{"formula": "Mg2Pd3Sb", "sg": "P-3m1", "case": "+2.4% biaxial strain in the (0001) plane, other dimensions held", "xc": "AM05+SOC", "density of states within about 0.2 eV of the Fermi energy [states/eV per atom]": 0.355}
{"formula": "Co3Si", "sg": "Pm-3m, No. 221", "case": "(111) in-plane biaxial strain of -0.75%", "xc": "hybrid DFT (HSE06)", "density of states within about 0.2 eV of the Fermi energy [states/eV per atom]": 0.273, "electron spin polarization in an energy window around EF [%]": -6.02, "largest atomic spin magnetic moment [μB]": 1.772, "E(ε) − E(0) [meV/atom]": 1.681, "average in-plane stress (σxx + σyy)/2 (tensile > 0) [GPa]": -3.163}
{"formula": "Mo", "sg": "Im-3m, No. 229", "case": "+3% [001] uniaxial strain, lateral dimensions fixed", "xc": "DFT (r2SCAN)", "density of states within about 0.2 eV of the Fermi energy [states/eV per atom]": 0.584, "mean Fermi speed [10⁵ m/s]": 8.006, "Drude plasma energy ħω_p averaged over directions [eV]": 8.366, "in-plane Drude plasma frequency [eV]": 8.382, "Drude plasma frequency for light polarized along c [eV]": 8.334, "direction-averaged ρλ [10⁻¹⁶ Ω m²]": 6.472, "experiment": "Mo (Im-3m): product of resistivity and mean free path 7.7 10⁻¹⁶ Ω m² (film, 295 K, by Fuchs' model, Fuchs-Sondheimer fit of resistivity against thickness); unstrained Mo (Im-3m): plasma energy 5.78 eV (from infrared Drude fit, optical), plasma energy 7.5 eV"}
{"formula": "Cu3Co", "sg": "R-3m, No. 166", "xc": "HSE12s", "density of states within about 0.2 eV of the Fermi energy [states/eV per atom]": 0.307, "electron spin polarization in an energy window around EF [%]": -12.06, "largest atomic spin magnetic moment [μB]": 2.074}
{"formula": "Ta5W", "sg": "P4/mmm, No. 123", "xc": "r²SCAN+rVV10", "density of states within about 0.2 eV of the Fermi energy [states/eV per atom]": 1.056}
{"formula": "Ti5Cr", "sg": "Cmmm, No. 65", "xc": "PBEsol+SOC", "density of states within about 0.2 eV of the Fermi energy [states/eV per atom]": 1.303}
{"formula": "CsKPF6", "sg": "P3m1, No. 156", "xc": "DFT-LDA", "remark": "doubtful: it relaxed to a cell whose proportions differ from the given one's by over 8%", "density of states within about 0.2 eV of the Fermi energy [states/eV per atom]": 0.429}
{"formula": "BaAuGe2", "sg": "R-3m", "xc": "WC", "density of states within about 0.2 eV of the Fermi energy [states/eV per atom]": 0.338, "mean Fermi speed [10⁵ m/s]": 6.718}